[r2SCAN] YMgAg in No. 189: volume = 23 Å³ per atom; vs expt.: volume 23.37 Å³/atom (diffraction)